{"formula": "tetragonal La2Pd2PBiO2", "sg": "P4mm", "xc": "r²SCAN", "min. optical phonon freq. at Γ (imag. as negative) [cm⁻¹]": 44.07}
{"formula": "orthorhombic CeZn2GaAl", "sg": "Imm2", "xc": "AM05", "magnetic moment per atom [μB per atom]": 0.1}
{"formula": "infinite-layer CaCuO2", "case": "ε_[110] = +1.5%, uniaxial", "experimental value": "unstrained CaCuO2 (P4/mmm): band gap 1.5 eV", "xc": "HSE", "calculated bandgap [eV]": 0.0}
{"formula": "hexagonal LiBeSb", "sg": "P63mc", "xc": "GGA-PBEsol", "remark": "doubtful: two programs disagree under PBEsol", "phonon thermal conductivity along the c-axis at 300 K [W/m·K]": 14.83}
{"formula": "anti-NiAs-type niobium nitride", "case": "at 10 GPa", "experimental value": "NbN (P63/mmc) at ambient pressure: volume 10.55 Å³/atom (diffraction)", "xc": "GGA-PBEsol", "mean atomic volume [Å³/atom]": 10}
{"formula": "InFeCl6", "sg": "P-1", "xc": "HSE", "maximum zone-centre vibrational frequency of the computational cell [cm⁻¹]": 320.2}
{"formula": "RuCuAl", "sg": "Fmmm", "xc": "HSEsol", "mean atomic volume [Å³/atom]": 13}
{"formula": "MgCd2WO6", "sg": "R3", "case": "+4.5% shear strain between [0001] and [11-20]", "xc": "AM05", "calculated direct band gap [eV]": 2.478}
{"formula": "TaNb6In", "sg": "Pm-3", "xc": "WC", "electronic DOS in a window of about ±0.2 eV centered on the Fermi energy [states/eV per atom]": 0.953}
{"formula": "V3GaO8", "sg": "Cm", "xc": "r²SCAN", "length of lattice vector a [Å]": 11.94, "lattice parameter b [Å]": 3.670, "lattice constant c [Å]": 6.421, "mass density [g/cc]": 4.325, "avg. NN distance rNN [Å]": 1.783, "lattice angle β of the conventional cell [deg]": 106.9}
{"formula": "Sn2TaNbO7", "sg": "Cm", "case": "+3% uniaxial strain along [001]", "xc": "DD-RSH-CAM", "calculated bandgap [eV]": 3.2}
{"formula": "tetragonal HgAg2SiS4", "sg": "I-42m", "xc": "r²SCAN", "mean atomic volume [Å³/atom]": 22}
{"formula": "hexagonal Be5Ti", "sg": "P6/mmm", "xc": "PBEsol+SOC", "mean atomic volume [Å³/atom]": 9}
{"formula": "Ba3MgO", "sg": "Pm-3m", "xc": "GGA-PBEsol", "bulk modulus K [GPa]": 30}
{"formula": "hexagonal vanadium disilicide", "case": "-1% (11-20) biaxial strain", "xc": "MACE-MPA-0 (machine-learned potential)", "remark": "without LO-TO splitting", "highest-frequency Γ mode without LO–TO splitting [cm⁻¹]": 424}
{"formula": "tetragonal BeZnS2", "sg": "P-4m2", "xc": "GGA-PBEsol", "mean atomic volume [Å³/atom]": 17}